First-principles data

We ran r2SCAN on γ-titanium aluminide (uniaxially strained by +0.5% along [001]) and found that its cell length a is 2.808 Å, its lattice parameter c is 4.082 Å, its volumetric mass density is 3.862 g/cm^3, its mean nearest-neighbor separation is 2.808 Å, its shortest bond length from Al to its first coordination sphere is 2.808 Å and its d$_{max}$ from Al to its first coordination shell is 2.847 Å. In experiments on TiAl (tetragonal P4/mmm), a = 2.831, c = 4.067 Å (phase in multiphase Ta-doped Ti-Al alloy, XRD Rietveld refinement). In experiments on unstrained TiAl (γ, P4/mmm), the density is 3.83 g/cm³.
When WAlO$_{4}$ (space group Cmmm) (uniaxially strained by +0.75% along [010]) is calculated with r2SCAN, the cell length a is 6.332 Å, the cell length b is 6.685 Å, the lattice parameter c is 2.819 Å, the volumetric mass density is 7.649 g/cm^3, the mean nearest-neighbor separation is 1.900 Å and the shortest bond length from Al to its first coordination sphere is 1.890 Å. As measured, unstrained WAlO4 (C2/m) has a density of 7.69 g/cm³ (single crystal).
When C$_{28}$H$_{26}$N$_{4}$S$_{4}$ (space group P$\bar{1}$) (under an applied pressure of 3 GPa) is calculated with r2SCAN+D3(BJ), the cell length a is 5.058 Å, the cell length b is 6.627 Å, the lattice parameter c is 17.34 Å, the volumetric mass density is 1.688 g/cm^3, the mean nearest-neighbor separation is 1.197 Å and the shortest bond length from S to its first coordination sphere is 1.722 Å. When C28H26N4S4 (P-1) is measured, a = 5.27, b = 7.28, c = 18.461 Å (single crystal, 133 K, single-crystal X-ray diffraction, on the paper's own axes).
We ran r2SCAN on Hf$_{3}$Mn$_{2}$Pd (space group P4/mmm) and found that its cell length a is 3.189 Å, its lattice parameter c is 9.596 Å, its volumetric mass density is 12.79 g/cm^3 and its mean nearest-neighbor separation is 2.715 Å.
When TaNi$_{7}$ (space group P$\bar{6}$m2) is calculated with r2SCAN, the cell length a is 5.050 Å, the lattice parameter c is 4.079 Å, the volumetric mass density is 10.91 g/cm^3 and the mean nearest-neighbor separation is 2.476 Å.
When YAgTe$_{2}$ (space group P$\bar{3}$m1) is calculated with r2SCAN, the cell length a is 4.357 Å, the lattice parameter c is 7.032 Å, the volumetric mass density is 6.492 g/cm^3 and the mean nearest-neighbor separation is 3.058 Å. In the lab, YAgTe2 (trigonal, CuScS2 type, P3m1) shows a density of 6.6 g/cm³ (X-ray).
We ran r2SCAN on AgCuIn (space group P$\bar{6}$m2) and found that its cell length a is 4.609 Å, its lattice parameter c is 11.15 Å, its volumetric mass density is 9.267 g/cm^3 and its mean nearest-neighbor separation is 2.669 Å.
When LaNiO$_{3}$ (space group Imma) (ε$_{biax}$ = -4.5% in the (001) plane) is calculated with r2SCAN, the cell length a is 5.137 Å, the cell length b is 7.237 Å, the lattice parameter c is 5.702 Å, the volumetric mass density is 7.696 g/cm^3, the mean nearest-neighbor separation is 1.999 Å and the shortest bond length from Ni to its first coordination sphere is 1.849 Å. Experimentally, unstrained LaNiO3 (rhombohedral, R-3c) has a density of 7.219 g/cm³.
We ran r2SCAN on Ru$_{3}$CuGa$_{4}$ (space group R$\bar{3}$m) (under an applied pressure of 8 GPa) and found that its cell length a is 4.188 Å, its lattice parameter c is 20.43 Å, its volumetric mass density is 10.37 g/cm^3, its mean nearest-neighbor separation is 2.521 Å, its shortest bond length from Ga to its first coordination sphere is 2.495 Å and its d$_{max}$ from Ga to its first coordination shell is 2.949 Å.
We ran r2SCAN+rVV10 on Bi$_{3}$GaS$_{3}$Te$_{3}$ (space group Pm) (ε$_{biax}$ = +1.2% in the (001) plane) and found that its cell length a is 7.216 Å, its cell length b is 4.167 Å, its lattice parameter c is 10.49 Å, its volumetric mass density is 6.492 g/cm^3, its mean nearest-neighbor separation is 2.681 Å and its shortest bond length from Te to its first coordination sphere is 2.692 Å.
When Fe$_{5}$Ir (space group P4/mmm) is calculated with PBEsol, the cell length a is 2.806 Å, the lattice parameter c is 8.770 Å, the volumetric mass density is 11.34 g/cm^3 and the mean nearest-neighbor separation is 2.439 Å.
We ran r2SCAN on InGaN2 (space group R-3m) and found that its cell length a is 3.143 Å, its lattice parameter c is 15.48 Å, its volumetric mass density is 7.997 g/cm^3 and its mean nearest-neighbor separation is 2.194 Å.
When HP1-silicon disulfide (space group P2$_{1}$/c) (uniaxially strained by -2.4% along [001]) is calculated with HSE06+D3, the cell length a is 6.281 Å, the cell length b is 8.047 Å, the lattice parameter c is 5.724 Å, the volumetric mass density is 2.157 g/cm^3, the mean nearest-neighbor separation is 2.121 Å and the shortest bond length from Si to its first coordination sphere is 2.118 Å. Measurements on unstrained SiS2 (orthorhombic, Ibam) find a density of 2.04 g/cm³.
We ran HSE06+D3 on C$_{14}$H$_{12}$Br$_{4}$ (space group P$\bar{1}$) (under an applied pressure of 1.5 GPa) and found that its cell length a is 6.456 Å, its cell length b is 6.925 Å, its lattice parameter c is 8.619 Å, its volumetric mass density is 2.439 g/cm^3, its mean nearest-neighbor separation is 1.262 Å and its shortest bond length from H to its first coordination sphere is 1.083 Å. Experimentally, C14H12Br4 (P-1) has a = 6.614, b = 7.177, c = 8.776 Å (single crystal, 100 K, single-crystal X-ray diffraction, on the paper's own axes).
We ran r2SCAN on Ga4NP2As (space group Cm) (+1.5% uniaxial strain along [001]) and found that its cell length a is 12.28 Å, its cell length b is 3.718 Å, its lattice parameter c is 6.564 Å, its volumetric mass density is 4.842 g/cm^3, its mean nearest-neighbor separation is 2.183 Å and its shortest bond length from N to its first coordination sphere is 1.978 Å.
We ran r2SCAN on TiHf$_{2}$VO$_{8}$ (space group C222) (ε$_{biax}$ = -1% in the (100) plane) and found that its cell length a is 5.532 Å, its cell length b is 9.937 Å, its lattice parameter c is 5.447 Å, its volumetric mass density is 6.475 g/cm^3, its mean nearest-neighbor separation is 1.957 Å and its strain component in the direction normal to (100) is 1.412 %.
We ran r2SCAN on Si2CGe (space group Cm) (-1.5% biaxial strain in the (001) plane) and found that its cell length a is 12.77 Å, its cell length b is 3.401 Å, its lattice parameter c is 8.519 Å, its volumetric mass density is 3.946 g/cm^3, its mean nearest-neighbor separation is 2.049 Å and its shortest bond length from Si to its first coordination sphere is 1.873 Å.
We ran r2SCAN on PtNi$_{2}$Ge$_{4}$ (space group R$\bar{3}$m) (ε$_{biax}$ = +2.4% in the (0001) plane) and found that its cell length a is 3.909 Å, its lattice parameter c is 25.09 Å, its volumetric mass density is 9.049 g/cm^3, its mean nearest-neighbor separation is 2.476 Å, its shortest bond length from Pt to its first coordination sphere is 2.547 Å and its d$_{max}$ from Pt to its first coordination shell is 2.617 Å.
When C4H12Br4FeP (space group F-43m) (at 1.5 GPa) is calculated with r2SCAN+D3(BJ), the cell length a is 10.57 Å, the volumetric mass density is 2.624 g/cm^3, the mean nearest-neighbor separation is 1.402 Å, the shortest bond length from Fe to its first coordination sphere is 2.327 Å, the d$_{max}$ from Fe to its first coordination shell is 2.327 Å and the dilatation ΔV/V is -11.22 %.
When Sr$_{2}$AgO$_{2}$Br (space group R$\bar{3}$m) is calculated with r2SCAN, the cell length a is 4.021 Å, the lattice parameter c is 29.92 Å, the volumetric mass density is 4.697 g/cm^3 and the mean nearest-neighbor separation is 2.365 Å.
We ran r2SCAN on CoNiPt$_{2}$ (space group P$\bar{6}$m2) and found that its cell length a is 2.703 Å, its lattice parameter c is 16.89 Å, its volumetric mass density is 15.78 g/cm^3 and its mean nearest-neighbor separation is 2.613 Å.
When Cs$_{2}$ZnCdAs$_{2}$ (space group P$\bar{4}$m2) is calculated with HSE06, the cell length a is 4.554 Å, the lattice parameter c is 8.932 Å, the volumetric mass density is 5.319 g/cm^3 and the mean nearest-neighbor separation is 3.012 Å.
We ran r2SCAN on La$_{3}$LuBiSb$_{3}$ (space group Amm2) (ε$_{biax}$ = -0.75% in the (001) plane) and found that its cell length a is 4.545 Å, its cell length b is 12.85 Å, its lattice parameter c is 9.195 Å, its volumetric mass density is 7.211 g/cm^3, its mean nearest-neighbor separation is 3.174 Å and its shortest bond length from Bi to its first coordination sphere is 3.176 Å.
When YUO4 (space group I41/amd) is calculated with PBEsol, the cell length a is 5.297 Å, the lattice parameter c is 10.56 Å, the volumetric mass density is 8.760 g/cm^3 and the mean nearest-neighbor separation is 2.269 Å.